Computed values

Formula	Symmetry	Functional	Mean atomic volume [A^3/atom]	lab value
trigonal RbAu3Se2	#164	r²SCAN+rVV10	28	volume = 28.17 Å³/atom (diffraction)
cubic NaMoO3	#221	r2SCAN	12	-